1. IrRuNi2Si4 (space group Pm): SevenNet-0 (machine-learned potential) volume 13.2 Å3/atom
2. inverse perovskite Sc3AlC, in the Sc3GaC lattice: PBE lowest ω_opt(Γ) (< 0 if imaginary) 185.8 cm⁻¹
3. ZrMo7Si8 (space group Pmmm), on the lattice of ZrTi7Si8: PBEsol ⟨dNN⟩ 2.614 Å, average of the 12 shortest interatomic distances from the Mo site 2.746 Å
4. GeSi2 (space group C2/m), +3% equibiaxial strain in (001): GFN1-xTB (tight binding) E(ε) − E(0) 16.77 meV per atom, mean in-plane stress σ∥ (positive = tensile) 3.776 GPa
5. kochkarite (PbBi4Te7) (space group P-3m1), +1.5% biaxial strain in the (0001) plane: PBE+D3(BJ) (remark: doubtful: the gap is so narrow that the bands may be inverted) hole eff. mass (directional harmonic avg.) 0.071 m0
6. PtSe2, sheet: HSE06 ionization potential (IP) 6.19 eV
7. rutile-type SiO2, +4.5% strain applied along the [110] axis: LDA (VWN) calculated direct band gap 4.926 eV; vs experiment: unstrained SiO2 (P42/mnm): optical gap = 8.75 eV (single crystal, 290 K, optical absorption threshold)
8. ScGa2AlO6 (space group R3): MACE-MPA-0 (machine-learned potential) (remark: without LO-TO splitting) maximum zone-center phonon frequency (no LO-TO splitting) 656 cm⁻¹
9. Pb2CrWTe6, sheet: PBEsol magnetization M 0.24 μB per atom
10. Cd4HfSnO8 (space group P2/m): PBE shortest Cd nearest-neighbour distance 2.259 Å, maximum first-shell bond length around cadmium 2.675 Å
11. AgIn3As2Se2 (space group P-4m2): PET-OMAD-S (machine-learned potential) volume 27.8 Å3/atom
12. RuNbO4 (space group Cmmm): PBE magnetization M 0.17 μB per atom